{"formula": "W₅MoN₆", "sg": "P6̄2m, no. 189", "xc": "SCAN", "N(E) within ~0.4 eV of E_F [states/eV per atom]": 0.516}
{"formula": "BeZn₃S₄", "sg": "P4̄3m, no. 215", "xc": "PBEsol+D3(BJ)", "B_0 [GPa]": 88}
{"formula": "Pb₄CGe₃", "sg": "P4̄m2, no. 115", "xc": "HSEsol+SOC", "N(E) within ~0.2 eV of E_F [states/eV per atom]": 0.164}
{"formula": "ZnHfS₃", "sg": "R3̄c, no. 167", "xc": "LDA", "calculated E_g [eV]": 0.56}
{"formula": "diamond (carbon)", "xc": "PBEsol", "remark": "without LO-TO splitting", "highest optical phonon frequency at Γ [cm^-1]": 1309, "lab value": "highest zone-centre phonon = 1332 cm⁻¹ (diamond, single crystal, T2g, Raman)"}
{"formula": "NaCl-type gallium nitride", "case": "under biaxial strain of +4.5% in the (110) plane, other dimensions fixed", "xc": "TM", "energy difference ΔE with respect to the unstrained lattice [meV per atom]": 57.77, "average in-plane stress (tensile positive) [GPa]": 21.41}
{"formula": "indium disilicate", "sg": "C2/m, no. 12", "xc": "vdW-DF-cx", "average volume per atom [Å^3/atom]": 12.2, "lab value": "volume = 11.89 Å³/atom (300 K, diffraction)"}
{"formula": "In₂Ga₅N₄As₃", "sg": "Cm, no. 8", "xc": "r²SCAN", "N(E) within ~0.4 eV of E_F [states/eV per atom]": 0.059}
{"formula": "TiSiC₂", "sg": "P6₃mc, no. 186", "case": "-3% equibiaxial strain in (101̄0)", "xc": "r²SCAN", "energy difference ΔE with respect to the unstrained lattice [meV per atom]": 24.34, "average in-plane stress (tensile positive) [GPa]": -11.20}
{"formula": "CaAg2SiS4", "sg": "I222", "xc": "TM", "average volume per atom [Å^3/atom]": 20.6}
{"formula": "KHBr₂", "sg": "R3̄m, no. 166", "xc": "PBEsol", "wavenumber of the lowest-lying optical phonon at the Brillouin zone centre (negative if imaginary) [cm^-1]": 53.67, "mean electronic dielectric constant ε_∞": 2.404, "polarization-averaged long-wavelength refractive index": 1.551, "birefringence (n_e − n_o)": 0.267}
{"formula": "Sc₂NiSb", "sg": "Amm2, no. 38", "xc": "PET-OMat-S (machine-learned potential)", "Hill-averaged shear modulus G_H [GPa]": 43.90, "VRH Young's modulus [GPa]": 112.9, "Poisson's ratio (Voigt–Reuss–Hill average)": 0.286, "aggregate compressional wave velocity V_P [km/s]": 5.144, "S-wave velocity of the polycrystalline material [km/s]": 2.815, "elastic Debye temperature θ_D [K]": 342.8}